Computed values

CaLa₂Ga₃ (space group P4/mmm, No. 123)
functional: DFT-HSE06
volume: 26 Å3/atom

Ba₃Ca₃Bi₂SbH₃ (space group R32, No. 155)
functional: B1WC
volume: 28 Å3/atom

Ta₄AlW₅ (space group P4/mmm, No. 123), +1% biaxial strain in the (001) plane
functional: EAM (force field)
volume: 17 Å3/atom

ZnCd₂Al₂Te₆ (space group P1, No. 1)
functional: PET-MAD-S 1.6 (machine-learned potential)
volume: 33 Å3/atom

TiMoGeC₃ (space group P3m1, No. 156), -0.8% biaxial strain in the (0001) plane
functional: PET-MAD-S 1.6 (machine-learned potential)
volume: 13 Å3/atom

V₃Mo₃Pd₂ (space group R32, No. 155)
functional: PET-OMat-S (machine-learned potential)
volume: 15 Å3/atom

TaWV₂C₄ (space group P2/m, No. 10)
functional: DFT-r2SCAN
volume: 10 Å3/atom

ordered Sr₂.₅Ca₀.₅Ag₂Zn (space group C2/m, No. 12), at 4 GPa
functional: SevenNet-0 (machine-learned potential)
volume: 27 Å3/atom

GaY₂Ag (space group Fm3̄m, No. 225)
functional: DFT-r2SCAN
volume: 23 Å3/atom

ordered Cd₀.₆Hg₀.₄Te (space group R3m, No. 160)
functional: DFT-r2SCAN
volume: 35 Å3/atom

CaInGeH (space group P3m1, No. 156)
functional: rSCAN
volume: 20 Å3/atom

Hf₃As₄ (space group I4̄3d, No. 220)
functional: mBEEF
volume: 18 Å3/atom

Nb₅Cu (space group P4/mmm, No. 123)
functional: DFT-PBEsol
volume: 17 Å3/atom

Ba₂NiTeO₆ (space group Fm3̄m, No. 225)
functional: DFT-r2SCAN
remark: not the ground state
volume: 13 Å3/atom
measured: Ba2NiTeO6 (R-3m): volume = 13.87 Å³/atom (diffraction)

L10 IrMn, +1.5% uniaxial strain along [001]
functional: DFT-HSE06
volume: 15 Å3/atom
measured: unstrained IrMn (P4/mmm): volume = 13.53 Å³/atom (diffraction)

Cu₃AgCl₄ (space group I4̄2m, No. 121), +1.6% biaxial strain in the (001) plane
functional: r²SCAN+D4
volume: 21 Å3/atom